Simulation summary

We ran OFR2 on spinel manganese thiochromite in Fd-3m and found that its spin moment per Mn atom is 3.90 μ_B and its spin moment per Cr atom is 2.53 μ_B. In the lab, it shows an ordered moment of 4.7 μB (for Mn, at 4.2 K, by neutron diffraction) and an ordered moment of 3 μB (powder, for Cr, 4.2 K, neutron diffraction).

We ran HSE on alpha-BeH2 in Ibam and found that its calculated band-gap energy is 6.62 eV.

When scheelite-type barium tungstate is calculated with HSE06+D3, the bulk modulus B is 65 GPa. Measurements on it find a bulk modulus of 57 GPa (scheelite, powder x-ray diffraction under pressure).

When Fe2P-type Pt2Ge is calculated with BLYP, the average volume per atom is 17.1 Å³/atom.

We ran HSE on rhombohedral titanium(III) fluoride and found that its average volume per atom is 15.3 Å³/atom. Experiment gives it a volume of 14.53 Å³/atom (diffraction).

When YbCl2 in Pbca is calculated with r²SCAN, the unit-cell edge length a is 6.631 Å, the b-axis length is 12.954 Å and the lattice parameter c is 6.883 Å. Experiment gives it a = 6.7, b = 13.18, c = 6.96 Å (diffraction, on the paper's own axes).

We ran HSE06+D3 on rhombohedral boron carbide in R-3m and found that its bulk modulus B is 245 GPa. Experimentally, it has a bulk modulus of 234.9 GPa (ceramic, 298 K, ultrasonic).

When NiAs-type PtSn in P63/mmc is calculated with vdW-DF3-opt2, the formation enthalpy is -0.56 eV/atom. When it is measured, the formation enthalpy is -117 kJ/mol (give or take 0.022, at 298 K, by direct calorimetry).

When tetragonal strontium molybdate is calculated with r²SCAN, the longitudinal sound velocity is 5.07 km s⁻¹ and the θ_Debye is 372 K. When SrMoO4 (I41/a) is measured, the longitudinal speed of sound is 5.079 km/s (Hill average from single-crystal elastic constants, ultrasonic pulse) and the Debye temperature is 252 K (scheelite, from elastic constants).

We ran PBE0 on YRh2 in Fd-3m and found that its average volume per atom is 17.4 Å³/atom. Measurements on it find a volume of 17.56 Å³/atom (diffraction).

We ran PBE+D3 on LuCo3 in R-3m and found that its unit-cell edge length a is 4.872 Å and its lattice parameter c is 23.833 Å. Experiment gives it a = 4.955, c = 24.101 Å (PuNi3 type, X-ray diffraction).

When chalcopyrite silver gallium telluride is calculated with B3LYP, the calculated band-gap energy is 1.16 eV. When it is measured, the band gap is 1.32 eV (chalcopyrite, 298 K, direct).

We ran r2SCAN+rVV10 on perovskite YTiO3 and found that its spin moment per Ti atom is 0.65 μ_B. Experiment gives it an ordered moment of 0.753 μB (for Ti, the component along the 7.6 Å axis, at 2 K, by neutron diffraction, on a powder).

When Sc5Ge3 in P63/mcm is calculated with PBE+D3, the unit-cell edge length a is 7.875 Å and the lattice parameter c is 5.802 Å. In experiments on it, a = 7.94, c = 5.88 Å (hexagonal).

When kieserite-type FeSO4·H2O is calculated with r2SCAN+D3 (remark: D3 may have made this false), the formation enthalpy is -1.38 eV/atom. In the lab, FeSO4·H2O (C2/c) shows a formation enthalpy of -1243 kJ/mol for FeH2SO5 (298.15 K, compiled experimental value).

We ran optB86b-vdW on K2NiF4-type distrontium ruthenate and found that its isotropic shear modulus is 66.3 GPa, its isotropic Young's modulus is 173 GPa, its orientation-averaged Poisson's ratio is 0.303, its C11 is 248 GPa, its C12 is 143 GPa and its C13 is 73.3 GPa. In the lab, it shows a shear modulus of 66.8 GPa (a Voigt average, at room temperature, from the elastic constants, on a single crystal), a C11 of 235 GPa (single crystal, 4 K, pulse-echo ultrasound), a C12 of 128 GPa (single crystal, 4 K, pulse-echo ultrasound) and a C13 of 71 GPa (300 K, resonant ultrasound spectroscopy).